DFT results

Within RPBE, A15 Mo3Ir (slab: large) (remark: −0.25 eV on another face) is found to have a ΔE_N* − ΔE_O* (RPBE) of -0.02 eV. Within r2SCAN, orthorhombic Ti4Si2Te (No. 64) is found to have a ΔHf of -0.79 eV/atom. tetragonal La4FeCo3Si4 (No. 111) was studied in r2SCAN, where its crystallographic density Dx equals 6.20 g/cm³, its formation energy with respect to competing phases equals 24 meV atom⁻¹, its E_coh equals 5.04 eV/atom and its DOS(EF) equals 0.42 per eV per atom. triclinic NiMoO4 (No. 2) was studied in r²SCAN+U+rVV10, where its G equals 53 GPa and its Young's modulus equals 142 GPa. Within HSE06, monoclinic Ca3Y2GeS4 (No. 8) is found to have a calculated band gap of 0.69 eV. Within r²SCAN+rVV10, Ba3La5Ga12 (P-6m2) is found to have a net magnetization of 0.06 μB/atom. The (001) surface of Ti3Ta18Nb3Hg5Cd (Cmm2) was studied in RPBE, where its DFT (RPBE) adsorption energy for H* equals 0.01 eV, its E_ads of OH (RPBE) equals 0.00 eV and its RPBE-calculated ΔE_ads(H) − ΔE_ads(OH) equals 0.01 eV. trigonal Ag3S (No. 162) was studied in r²SCAN+rVV10, where its G equals 14 GPa and its Young's modulus equals 39 GPa. cubic Y3Al3Mo2O12 (No. 230) was studied in r²SCAN+U, where its calculated direct gap Eg^dir equals 3.09 eV. rhombohedral Hf2Al4Si2C7 (No. 166) was studied in r2SCAN, where its ΔHf equals -0.41 eV/atom. Within HSE06, orthorhombic IrN3F3 (No. 19) is found to have a calculated band gap of 3.83 eV. Within r²SCAN+rVV10, trigonal Sr3In4Se5 (No. 164) is found to have a ΔHf of -1.36 eV/atom. monoclinic Ag2HgSnTeS3 (No. 8) was studied in r²SCAN+rVV10, where its crystallographic density Dx equals 6.05 g/cm³, its formation energy with respect to competing phases equals 49 meV atom⁻¹ and its E_coh equals 3.03 eV/atom. hexagonal AlF3 (No. 191) was studied in r2SCAN, where its bulk modulus equals 110 GPa. Experiment gives AlF3 (R-3c) a bulk modulus of 53.06 GPa (powder, 295 K, diamond-anvil X-ray diffraction). Within r2SCAN, monoclinic Na3LiZr2O6 (No. 12) is found to have a bulk modulus of 95 GPa. orthorhombic La3BiO7 (No. 63) was studied in HSE06, where its calculated direct gap Eg^dir equals 2.99 eV and its calculated energy gap including spin-orbit interaction equals 2.76 eV. Within r²SCAN+rVV10, orthorhombic Cs12Ag5BiCuTa5Te20Se4(021) (No. 22) is found to have a γ_surf of 0.23 J m⁻². Within r2SCAN, tetragonal Ba7I2F12 (No. 139) is found to have a net magnetization of 0.00 μB/atom. Within r2SCAN, farringtonite Mg3(PO4)2(100) (No. 14) is found to have a γ_surf of 0.96 J m⁻². cubic Np4CN3(100) (No. 221) (slab: large) was studied in the study of adsorption in BEEF-vdW (on RPBE's structures), where its BEEF-vdW ensemble spread of the H* binding energy equals 0.22 eV, its BEEF-vdW ensemble spread of the N* binding energy equals 0.16 eV and its BEEF-vdW ensemble uncertainty in the adsorption energy difference between H and N equals 0.16 eV. orthorhombic Pt2W3O12 (No. 35) was studied in r2SCAN, where its average volume per atom equals 12.0 Å³/atom. orthorhombic CaPtGa2(010) (No. 63) was studied in r2SCAN, where its work function Φ equals 2.75 eV. monoclinic TeSe4 (No. 9) was studied in HSE06, where its calculated direct gap Eg^dir equals 1.31 eV. In experiments on Te0.2Se0.8 (alloy, P3121), the band gap is 1.53 eV (film, transmittance and reflectance). SrMg2B30C6N24 (P-3) was studied in r2SCAN, where its net magnetization equals 0.00 μB/atom.